DFT results

Calculations on VNi$_{2}$ (Fd$\bar{3}$m) with r²SCAN yield a shear modulus G of 110.5 GPa and a Young's modulus of 279 GPa.
With PBEsol, Reuss's bound at 300 K, we obtain for Sc$_{2}$Al (P6$_{3}$/mmc) a Reuss lower bound on the bulk modulus at T = 300 K from GGA-PBEsol of 71 GPa.
With r2SCAN+U, we obtain for FrFeSn$_{2}$O$_{6}$ (Cm) a computed minimum vertical gap between the valence and conduction bands of 2.68 eV.
With PET-MAD, harmonic, on a structure that the potential relaxed and DFT didn't, we obtain for AcOI (P4/nmm) a wavenumber of the lowest-lying q = 0 optical phonon computed with an ML potential (negative for an unstable mode) of 64 cm⁻¹, an ω$_{max}$(Γ) (MLIP, no LO-TO splitting) of 398 cm⁻¹, a lowest phonon frequency at cell-doubling wavevectors from a machine-learning potential (negative if imaginary) of 18 cm⁻¹, a largest imaginary phonon frequency from a machine-learning potential (given as negative, 0 if none) of 0 cm⁻¹, a highest phonon wavenumber calculated with a machine-learning force field of 446 cm⁻¹ and a mean phonon frequency ⟨ω⟩ (MLIP) of 169 cm⁻¹.
Calculations on NiPd (P4/nmm) with r²SCAN yield a mass density of 10.67 g/cc, an E$_{compound}$ − E$_{competing}$ phases of 21 meV/atom, an atomization energy per atom of 4.37 eV atom⁻¹ and a total DOS at the Fermi energy of 0.73 per eV per atom.
With r²SCAN, we obtain for Eu3Au2Zn2As4 (P-3m1) a volume of 23.0 Å³ per atom.
Measurements on BiTeI (trigonal layered ambient-pressure phase, P3m1) find a band gap of 0.38 eV. Calculations on BiTeI (Pnma) with HSE yield a computed VBM–CBM gap of 1.72 eV.
With r²SCAN, we obtain for KAgTa$_{2}$O$_{6}$ (Fm$\bar{3}$m) an enthalpy of formation of -2.57 eV atom⁻¹.
With GGA-PBE, we obtain for Na2Zn2O3 (P21/c) a magnetic moment per atom of 0.00 μB/atom.
With r²SCAN, we obtain for ReScEuH₆ (F-43m) a maximum local magnetic moment of 6.57 μ_B, a volume magnetization μ$_{0M}$ of 0.91 T, an absolute value of the spin polarization at E$_{F}$ of 100 % and an energetic preference for ferromagnetism over the lowest-lying alternative ordering of 24 meV per magnetic atom.
With r2SCANh, we obtain for Mg$_{3}$P$_{2}$Te (P6$_{3}$22) a magnetic moment per atom of 0.00 μB/atom.
With HSE, we obtain for Er(OH)2Cl (P21/m) (remark: 4f levels left out) a computed VBM–CBM gap of 6.24 eV.
Calculations on CsCd$_{2}$Br$_{5}$ (P31m) with HSE yield a computed minimum vertical gap between the valence and conduction bands of 3.74 eV.
With r2SCAN+rVV10, we obtain for O3-LiVO$_{2}$ a volume of 8.7 Å³ per atom.
Calculations on Au$_{2}$Sc$_{3}$F$_{15}$ (P$\bar{1}$) with r²SCAN yield a magnetic moment per atom of 0.00 μB/atom.
Calculations on orthorhombic TiNiSi (Pnma) with GGA-PBE yield an enthalpy of formation of -0.85 eV atom⁻¹.